Calculations on Cr1 N2 Na1 [I-42d, no. 122] (-1.6% biaxial strain in the (001) plane) with DFT-PBE yield a net magnetic moment μ of 0.24 μ_B/atom.

Experimentally, LiAlO2 (P41212) at ambient pressure has a volume of 10.43 Å³/atom (345 K, diffraction). With PBE+D3, we obtain for alpha-lithium aluminum oxide (at 3 GPa) a volume of 7.9 Å³/atom.

Calculations on Al1 C1 Mn3 [Pm-3m, no. 221] (spins alternating (111) planes) with DFT-PBE yield a D_calc of 6.090 g/cm3 and an average nearest-neighbor distance ⟨dNN⟩ of 2.058 angstrom.

With DFT (LDA), we obtain for ZnGeN2 [P3m1] (remark: doubtful: it includes the strain energy of another functional's geometry) a ΔEf of -0.26 eV/atom.

With DFT-PBEsol, we obtain for A7 antimony (+0.5% uniaxial strain along [11-20]) an average Poisson strain of -0.181 %.

Calculations on Li4 Ni3 O8 Te1 [R-3m, no. 166] with PBE+U yield a calculated band gap on the k-point mesh, which may exceed the true gap (0 if below 0.1 eV) of 0.98 eV.

With DFT-PBEsol, we obtain for SeMoO6 [P4/mmm] (at 2.5 GPa) a mean density of states in a window of roughly ±0.2 eV centred on EF of 0.440 states/eV per atom.

In experiments on unstrained SiC (phase not stated), the electron mass is 0.6 m_e. Calculations on 14H-silicon carbide [P3m1, no. 156] (+1.5% biaxial strain in the (10-10) plane) with DFT-PBEsol yield an effective mass of electrons of 0.46 m_e.